| compound | space group | system | theory | remark | top zone-centre optical mode [1/cm] | expt. |
|---|---|---|---|---|---|---|
| Li$_{3}$Al$_{2}$NiO$_{6}$ | C2/m, #12 | - | PET-OMat-S (machine-learned potential) | without LO-TO splitting | 622 | - |
| TiSn2S4Se2 | P3m1 | - | PET-MAD-S 1.6+D3(BJ) (machine-learned potential) | without LO-TO splitting | 370 | - |
| GeTi$_{2}$O$_{6}$ | C222, #21 | - | rigid-ion Morse (force field) | without LO-TO splitting | 1006 | - |
| Ga$_{2}$AlP$_{3}$ | I-4m2, #119 | +1.5% (001) biaxial strain | PBEsol | without LO-TO splitting | 433 | - |
| ZrSSe | - | two-dimensional structure | SevenNet-0 (machine-learned potential) | without LO-TO splitting | 310 | - |
| Sc$_{2}$O$_{3}$ | R3m, #160 | - | PBEsol | without LO-TO splitting | 620 | Sc2O3 (Ia-3): highest zone-centre phonon = 669 cm⁻¹ (powder, Raman) |
| InAs | - | +2.25% (110) biaxial strain, out-of-plane dimension fixed | SevenNet-l3i5 (machine-learned potential) | without LO-TO splitting | 192 | unstrained InAs (F-43m): highest zone-centre phonon = 221.8 cm⁻¹ (polycrystal, 295 K, micro-Raman) |
| Si | - | - | PBEsol | without LO-TO splitting | 508 | highest zone-centre phonon = 520 cm⁻¹ (Raman scattering) |
| NiAs-type PtBi | P6$_{3}$/mmc, #194 | - | PBEsol | without LO-TO splitting | 172 | - |
| BAlNP | R3m, #160 | -1% (0001) biaxial strain | PBEsol | without LO-TO splitting | 867 | - |
| O3-type NaCrS$_{2}$ | - | -3% (0001) biaxial strain, out-of-plane dimension fixed | MACE-MPA-0 (machine-learned potential) | without LO-TO splitting | 318 | - |
| orthorhombic BaPbO$_{3}$ | - | ε_[100] = -0.5%, uniaxial | PET-OMAD-S (machine-learned potential) | without LO-TO splitting | 578 | - |
| GaAs | - | +1.5% (110) biaxial strain, out-of-plane dimension fixed | PBE | without LO-TO splitting | 243 | unstrained GaAs (F-43m): highest zone-centre phonon = 269 cm⁻¹ (far-infrared ellipsometry) |
| ordered Sn$_{0.25}$Si$_{0.75}$O$_{2}$ | Immm, #71 | - | rigid-ion Morse (force field) | without LO-TO splitting | 1051 | - |
| zinc blende CdS | - | - | PBEsol | without LO-TO splitting | 232 | CdS (F-43m): highest zone-centre phonon = 246 cm⁻¹ (film, 4.1 nm, 100 K, in situ resonant Raman) |
| WS$_{3}$ | Pm-3m, #221 | - | r2SCAN | without LO-TO splitting | 356 | - |
| PbSnSSe | P4/mmm | - | LDA | without LO-TO splitting | 118 | - |
| ordered Ge$_{0.25}$Si$_{0.75}$ | R3m, #160 | -1.5% (0001) biaxial strain | GFN1-xTB (tight binding) | without LO-TO splitting | 465 | Ge0.25Si0.75 (diamond-type random alloy, Fd-3m): highest zone-centre phonon = 502 cm⁻¹ (film, 300 K, Raman scattering) |
| NaLi$_{2}$H$_{3}$ | P-3m1, #164 | - | PBEsol | without LO-TO splitting | 1002 | - |